compound & space group & theory & remark & energy of formation [eV per atom] & measured \\
\hline
TaPd$_{3}$ & P2$_{1}$/m & HSE & doubtful: it includes the strain energy of another functional's geometry & -0.6 & TaPd3 (I4/mmm): formation enthalpy = -144.4 kJ/mol (direct synthesis calorimetry at 1473 K) \\
NbW$_{6}$Mo$_{5}$ & Immm & PET-OMAD-S (machine-learned potential) & - & 0.0 & - \\
SrAuZn & Pnma & LDA & doubtful: it includes the strain energy of another functional's geometry & -0.5 & - \\
Ti$_{2}$ZrMoSe$_{6}$S$_{2}$ & C2 & rVV10 & - & -1.0 & - \\
Pb3Zn2S2Te3 & Cm & r²SCAN & - & -0.5 & - \\
RhGa$_{4}$Al & I4/mcm & MS2 & doubtful: it includes the strain energy of another functional's geometry & -0.4 & - \\
Hf$_{2}$ZrPd$_{4}$As$_{4}$ & I-42m & GGA-PBEsol & - & -0.7 & - \\
Zr$_{4}$ZnSb & P4/mcc & SG4 & doubtful: it includes the strain energy of another functional's geometry & -0.4 & - \\
RbCl$_{2}$ & I4/mmm & SevenNet-l3i5+D3(BJ) (machine-learned potential) & - & -1.5 & - \\
ordered Sn$_{0.25}$Ge$_{0.25}$Si$_{0.5}$C & I-4 & revTPSS & doubtful: it includes the strain energy of another functional's geometry & 0.1 & - \\
Y$_{8}$CuAu$_{5}$Zn$_{2}$ & I4/mmm & HSE & doubtful: it includes the strain energy of another functional's geometry & -0.7 & - \\
MgBeCd$_{2}$Te$_{4}$ & Cm & BLYP & doubtful: it includes the strain energy of another functional's geometry & -0.6 & - \\